epsilon-TiO / r2SCAN (remark: without LO-TO splitting) / ω_max(Γ): 590 1/cm
Rh₃AsP [I2₁2₁2₁, no. 24], +1.6% isotropic strain within the (100) plane / PET-OMat-S (machine-learned potential) (remark: without LO-TO splitting) / ω_max(Γ): 368 1/cm
w-BN, -0.5% isotropic strain within the (112̄0) plane / r2SCAN (remark: without LO-TO splitting) / ω_max(Γ): 1149 1/cm [measured: unstrained BN (hexagonal, AA' stacking, P63/mmc): highest zone-centre phonon = 1367 cm⁻¹ (infrared spectroscopy)]
Na2Au2SnPbO4 [C2], on the lattice of Ag2Au2SnPbO4 / PBEsol (remark: without LO-TO splitting) / ω_max(Γ): 603 1/cm
CuSrLiF₆ [P312, no. 149], under uniaxial strain of +0.75% in the [11̄00] direction / HSE06 (remark: without LO-TO splitting) / ω_max(Γ): 524 1/cm
Ag₂W₂NbTa₃ [Pmm2, no. 25] / PET-OMat-S (machine-learned potential) (remark: without LO-TO splitting) / ω_max(Γ): 216 1/cm
W₂ZrTa₃ [P4/mmm, no. 123], using the Ta₃NbW₂ cell parameters / r2SCAN (remark: without LO-TO splitting) / ω_max(Γ): 202 1/cm
AuAgPt₂ [P2/m, no. 10], +2% equibiaxial strain in (001), other strain components zero / HSE06 (remark: without LO-TO splitting) / ω_max(Γ): 177 1/cm